Computed values

Sc3Co2Ga (P4/mmm, No. 123)
functional: HSE06
remark: doubtful
volume: 17.3 Å³ per atom

Ti2Ru3RhAl2 (P4/mmm, No. 123)
functional: r²SCAN+SOC
volume: 13.9 Å³ per atom

Ti2SSe2Te (P3m1)
functional: rVV10
volume: 23.2 Å³ per atom

Co2PdPt5 (I4/mmm, No. 139), -1.2% uniaxial strain along [001]
functional: HISS
volume: 14.6 Å³ per atom

LaInCu2O4 (P-3m1, No. 164)
functional: SevenNet-l3i5+D3(BJ) (machine-learned potential)
volume: 16.0 Å³ per atom

BaRh2GeAs (I4mm, No. 107), +3% biaxial strain in the (001) plane
functional: r2SCAN
volume: 22.1 Å³ per atom

TaNbGe (Fmmm)
functional: r²SCAN+D3(BJ)+SOC
volume: 16.6 Å³ per atom

CsS (P-6m2)
functional: PET-OMAD-S (machine-learned potential)
volume: 37.0 Å³ per atom
expt.: CsS (Immm): volume = 43.97 Å³/atom (diffraction)

rutile-type zirconia, +3% biaxial strain in the (001) plane
functional: MS-PBEl
volume: 13.6 Å³ per atom
expt.: unstrained ZrO2 (P21/c): volume = 11.73 Å³/atom (298 K, diffraction)

IrRhCdPb (F-43m, No. 216)
functional: HSE06
volume: 17.1 Å³ per atom

FrAgF5 (C2/m, No. 12)
functional: HISS
volume: 19.2 Å³ per atom

Ag2ZnGeTe4 (I-4, No. 82)
functional: vdW-DF-cx
volume: 30.2 Å³ per atom

LiLuRuH6 (F-43m, No. 216)
functional: PBEsol
volume: 8.2 Å³ per atom

Cd2SeTe (R-3m, No. 166)
functional: PET-OMat-S (machine-learned potential)
volume: 26.2 Å³ per atom

CaCo2O6 (P-31m, No. 162), +0.75% uniaxial strain along [11-20]
functional: HSE12s
remark: doubtful: the run may have ended in a false, metastable or unconverged electronic or spin state
volume: 11.5 Å³ per atom

Mg3PtPd2 (P4/mmm, No. 123)
functional: HISS
volume: 15.6 Å³ per atom

HfZr2TiO8 (P-42m, No. 111)
functional: PET-OMat-S (machine-learned potential)
volume: 11.0 Å³ per atom

Sr2ScSbO6 (I4/m, No. 87)
functional: PBEsol
volume: 12.9 Å³ per atom

MgZrIrIn (F-43m, No. 216), +1.5% biaxial strain in the (001) plane
functional: r²SCANh
volume: 18.0 Å³ per atom

RbCuO (Cmcm, No. 63)
functional: r²SCAN+D4
volume: 23.2 Å³ per atom
expt.: RbCuO (I4/m): volume = 22.12 Å³/atom (diffraction)

In2GaBP3Sb (Amm2)
functional: HSE06
volume: 22.2 Å³ per atom

AgCd2AlTe4 (I-42m, No. 121)
functional: HSE06
volume: 33.0 Å³ per atom

CuPdP (P4/nmm, No. 129)
functional: r²SCAN+rVV10
volume: 13.5 Å³ per atom

TaNb2Cr2Mo (Cmmm), -1.2% biaxial strain in the (010) plane
functional: r2SCAN
volume: 15.2 Å³ per atom